Computed values

trigonal Cd$_{3}$Se$_{2}$Te (#156) by PBE -> mean atomic volume 32 Å3/atom
wurtzite GaP by HSE06@PBE -> computed E$_{g}$ (direct) 2.162 eV [experiment: GaP (P63mc): band gap = 2.19 eV (nanostructure, film, 10 K, photoluminescence excitation)]
pyrite-type NiS$_{2}$ (#205), neutral Ni-on-S antisite defect, 24 atoms per supercell by LDA -> N(E) within ~0.4 eV of E$_{F}$ 0.718 states/eV per atom
orthorhombic HfZrSnGeO$_{8}$ (#47) by PBEsol -> calculated density 6.922 g/cm³, average nearest-neighbor distance 2.010 Å, unit-cell parameter a 3.137 Å, unit-cell edge length b 6.685 Å, length of lattice vector c 6.740 Å, average distance between Sn and its 6 nearest neighbours 2.072 Å
NaAgSc2Se4 (P4/mmm) by r²SCAN -> calculated density 5.202 g/cm³, average nearest-neighbor distance 2.739 Å, unit-cell parameter a 5.592 Å, length of lattice vector c 5.478 Å, average distance between Se and its 6 nearest neighbours 2.777 Å
orthorhombic CdHgSTe (#25), I substituting for Te (next to 2 Cd and 2 Hg), 1 of 8 replaced by PBE -> unit-cell parameter a 4.435 Å, unit-cell edge length b 4.519 Å, length of lattice vector c 12.66 Å, average distance from the dopant site to its 4 nearest neighbors 3.161 Å, relative variation of the volume per atom 1.639 %
hcp Cu(0001), 19.1 Å slab by PBE -> surface formation energy 1.2 J/m2 [experiment: Cu (Fm-3m): mean surface energy = 1.65 J/m²]
CoNiSi4 (R-3m) by PBE -> N(E) within ~0.2 eV of E$_{F}$ 0.189 states/eV per atom
trigonal MgZnSe$_{2}$(11$\bar{2}$0) (#156), 8.2 Å slab by PBE -> VBM depth below vacuum 6.0 eV
monoclinic Ir$_{2}$GeSi(100) (#4), 14.5 Å slab by PBE -> surface formation energy 1.0 J/m2
orthorhombic Y$_{3}$Sc$_{5}$N$_{8}$ (#25), neutral N vacancy (site 4 of 6), 32-atom cell, μ$_{i}$ = μ$_{i}$(pure element) by PBEsol -> defect formation enthalpy ΔH$_{f}$ 3.3 eV
monoclinic Bi$_{2}$S$_{3}$ (#12) by HSE06@PBE -> computed bandgap 1.4 eV [experiment: Bi2S3 (Pnma): band gap = 1.3 eV (298 K)]
orthorhombic CdMg$_{3}$SeTe$_{3}$ (#25), In substituting for Mg (next to 1 Se and 3 Te), 1 of 12 replaced by PBEsol (remark: doubtful) -> ΔE$_{sub}$ 1.9 eV
rhombohedral GaScO$_{3}$ (#155) by PBEsol -> m$_{e}$* 0.44 m₀
In$_{3}$Al$_{2}$GaS$_{6}$, ultrathin sheet by PBEsol -> average nearest-neighbor distance 2.411 Å, thickness between the outermost atoms 4.941 Å, unit-cell parameter a 6.386 Å, average distance between Ga and its 4 nearest neighbours 2.461 Å, average distance between Al and its 4 nearest neighbours 2.417 Å
RhO2 (P42/mnm), N substituting for O, 1 in 16 by PBE -> N(E) within ~0.4 eV of E$_{F}$ 0.555 states/eV per atom